Calculated properties

1. Si₂MoVN₄ in P3m1, #156: DFT (PBEsol) E_form -0.6 eV atom⁻¹
2. ordered Cd₀.₂Zn₀.₈O in R3m, #160: HSE06 hybrid DFT cell parameter a 3.291 Å, unit cell dimension c 40.69 Å, mass per unit volume 5.923 g/cc, average nearest-neighbour interatomic distance 1.987 Å, smallest first-neighbour distance of oxygen 1.954 Å, largest O–ligand distance in the first coordination shell 2.202 Å
3. GdCuMnGe₂ in I4̄m2, #119, under biaxial strain of -1.2% in the (100) plane: MVS net magnetization 2.2 Bohr magnetons per atom
4. AcInSe2 in R-3m: DFT (PBEsol) elastic-constant Debye temperature T_D 170.8 K
5. BaMgSiSn₂ in I4̄m2, #119: DFT (PBEsol) E_form -0.3 eV atom⁻¹
6. hafnium monosulfide (HfS) in P6₃/mmc, #194: AM05+SOC mean density of states in a window of roughly ±0.4 eV centred on E_F 0.329 states/eV per atom
7. Cs₂SeF₄Cl₂ in I4/m, #87: AM05 (remark: doubtful) hole effective mass (harmonic mean over directions) 3.804 m_0
8. ZrPtNiZn in Imm2: DFT-LDA mean density of states in a window of roughly ±0.4 eV centred on E_F 0.663 states/eV per atom
9. ZnAsTe in Pmn2₁, #31: DFT (PBEsol) mean density of states in a window of roughly ±0.2 eV centred on E_F 0.390 states/eV per atom, direction-averaged Drude plasma frequency 4.773 eV, direction-averaged ρλ 15.96 10⁻¹⁶ Ω m²
10. Si4GeC3 in P-43m, -1.6% biaxial strain in the (001) plane: DFT (PBEsol) calculated band-gap energy 0.0 eV
11. LuAgOSe in P4/nmm, #129: MACE-MPA-0 (machine-learned potential) (remark: without LO-TO splitting) highest optical phonon frequency at Γ 447 cm-1
12. La₂TiTe in R3̄m, #166, lattice fixed to that of La₂IrTe: PET-OMat-S (machine-learned potential) frequency of the lowest Γ-point optical mode (negative values denote imaginary frequencies) 88.08 cm-1
13. rhombohedral dibismuth tritelluride, -1.2% uniaxial deformation along [11̄00]: PET-OMat-S+D3(BJ) (machine-learned potential) average volume per atom 34 Å³/atom; vs experiment: unstrained Bi2Te3 (R-3m): volume 33.95 Å³/atom (diffraction)
14. Ti₃SSe₅ in P3m1, #156: r²SCAN+rVV10 calculated band-gap energy 0.0 eV
15. ordered Cs₀.₅Rb₀.₅Br in R3̄m, #166: DFT-LDA calculated band-gap energy 4.2 eV
16. ordered AuSn₀.₂₅Ge₀.₇₅As in P1, #1: DFT (PBEsol) isotropic aggregate V_S 1.875 km/s, elastic-constant Debye temperature T_D 222.7 K
17. TiNi₅ in Cmmm, #65: SevenNet-l3i5 (machine-learned potential) frequency of the lowest Γ-point optical mode (negative values denote imaginary frequencies) 157.2 cm-1
18. InGa3P3As in R3m, on the lattice of InGa3P3Sb: DFT (PBEsol) (remark: without LO-TO splitting) highest optical phonon frequency at Γ 337 cm-1
19. ZrWCoSi₂ in I4̄m2, #119: HSE06 hybrid DFT (remark: doubtful) elastic tensor component C44 92.51 GPa, Poisson's ratio from the Hill-averaged bulk and shear moduli 0.293, polycrystalline longitudinal sound velocity 5.955 km/s, isotropic aggregate V_S 3.222 km/s, elastic-constant Debye temperature T_D 430.9 K
20. ZrSnSSe₃ in P3m1, #156: r²SCAN+D3(BJ) frequency of the lowest Γ-point optical mode (negative values denote imaginary frequencies) 22.91 cm-1
21. NaBeN in P63/mmc: AK13 m_e* 0.42 m_0
22. ordered Sc₀.₅Al₀.₅N in P4/nmm, #129: r2SCAN meta-GGA average volume per atom 10 Å³/atom
23. CdZn2Se2Te in P3m1: PET-OMat-S (machine-learned potential) E_form -0.6 eV atom⁻¹
24. Cs₂PbCl₂At₂ in I4/mmm, #139, P = 1.5 GPa: r2SCAN meta-GGA cell parameter a 5.600 Å, unit cell dimension c 18.77 Å, mass per unit volume 5.439 g/cc, average nearest-neighbour interatomic distance 3.173 Å, smallest first-neighbour distance of cesium 3.655 Å, largest Cs–ligand distance in the first coordination shell 4.061 Å